DFT results

* MgSrB2O5(010) slab (Pbca): r2SCAN ionisation energy 5.93 eV
* AlSi2S (R-3m), (0001) surface: r2SCAN ionisation energy 4.61 eV
* WCu2Te4(001) slab (P-42_1c): r²SCAN+rVV10 ionisation energy 4.76 eV
* Sc4N3H3(001) slab (C2/m): r2SCAN ionisation energy 4.90 eV
* Mg3Se2S(103) slab (Immm): r²SCAN+rVV10 ionisation energy 5.61 eV
* LuMg2SbO6 (R-3), (2-1-16) surface: r2SCAN ionisation energy 5.47 eV
* AgRbF4(100) slab (I4/mcm): r²SCAN+rVV10 ionisation energy 8.27 eV
* Sn2HgLi2F12(11-20) slab (P312): r²SCAN+rVV10 ionisation energy 9.55 eV
* Fe4Nd2Ba2O11(110) slab (Cmmm): r²SCAN+U (remark: 4f levels left out) ionisation energy 3.96 eV
* Ta4NiMgO12(100) slab (Cmmm): r2SCAN ionisation energy 7.31 eV
* Sb2Se3(010) slab (P2_1/c): r²SCAN+rVV10 ionisation energy 5.41 eV; vs experimental value: Sb2Se3 (orthorhombic, Pbnm setting, Pnma): ionisation energy = 5.13 eV ((100) face, XPS valence band edge and secondary electron cut-off)
* VAuO3(100) slab (Pbcm): r2SCAN ionisation energy 5.74 eV
* Zn3Na2O2Se2(110) slab (C2/c): r2SCAN ionisation energy 4.54 eV
* NaV2O4F (Pmmn), (001) surface: r2SCAN ionisation energy 3.97 eV
* La3GaOS5 (Pnma), (001) surface: r2SCAN ionisation energy 6.74 eV
* AlInBr4(001) slab (Pnna): r2SCAN ionisation energy 6.79 eV